First-principles data

Q: What does PET-OMAD-S (machine-learned potential) give for HfTiLi (space group P4/nmm, No. 129)?
A: The C44 is 27.36 GPa, the Poisson's ratio (Voigt–Reuss–Hill average) is 0.324, the vL (polycrystal) is 3.148 km s⁻¹, the polycrystalline transverse sound velocity is 1.606 km s⁻¹ and the Debye temperature from elastic constants is 202.1 K.

Task: estimate the PET-OMAD-S (machine-learned potential) result for SrZnHgAl2 (space group Cmcm, No. 63).
Answer: polycrystalline transverse sound velocity 2.170 km s⁻¹ and Debye temperature from elastic constants 259.5 K

Q: What does HSE06 give for L12 Ni3Fe (uniaxially strained by -3% along [110])?
A: The frequency of the lowest Γ-point optical mode (negative values denote imaginary frequencies) is 211.1 1/cm.

Q: What does HSE06 give for Nb4GaSi (space group I422)?
A: The average volume per atom is 16.5 Å³ per atom.

Q: What does PBEsol give for HgI3 (space group C2) (remark: without LO-TO splitting)?
A: The highest-frequency Γ mode without LO–TO splitting is 141 1/cm.

Task: estimate the MGGAC result for ZrGe2 (space group Fddd).
Answer: N(E) within ~0.2 eV of EF 0.310 states/eV per atom

Q: What does PET-OMat-S (machine-learned potential) give for Hg3S2Se (space group C2/c, No. 15)?
A: The shear modulus (VRH average) is 4.42 GPa, the Hill-averaged Young's modulus is 11.31 GPa, the Poisson's ratio (Voigt–Reuss–Hill average) is 0.279, the vL (polycrystal) is 1.455 km s⁻¹, the polycrystalline transverse sound velocity is 0.806 km s⁻¹ and the Debye temperature from elastic constants is 85.77 K.

Q: What does r2SCAN+rVV10 give for SnGe2Se6 (space group C2/m, No. 12) (remark: doubtful: it relaxed to a cell whose proportions differ from the given one's by over 8%)?
A: The frequency of the lowest Γ-point optical mode (negative values denote imaginary frequencies) is 51.75 1/cm.

Task: estimate the HSE06 result for ordered Hg0.5Cd0.5S0.5Se0.5 (space group P6_3mc, No. 186) (remark: without LO-TO splitting).
Answer: highest-frequency Γ mode without LO–TO splitting 281 1/cm

Q: What does PBEsol give for Ti6CuRu2Zn3 (space group Cmmm, No. 65)?
A: The average volume per atom is 14.5 Å³ per atom.

Task: estimate the r2SCAN+SOC result for AlIr2Sn2 (space group P-3m1).
Answer: average volume per atom 18.1 Å³ per atom

Q: What does HSE06+D3 give for 2H-WS2 (space group P6_3/mmc, No. 194) (+3.38% [11-20]/[0001] shear strain) (remark: without LO-TO splitting)?
A: The highest-frequency Γ mode without LO–TO splitting is 460 1/cm.
When WS2 (P63/mmc) is measured, the highest zone-centre phonon is 438 cm⁻¹ (at 300 K, by infrared reflectance, on a pressed pellet).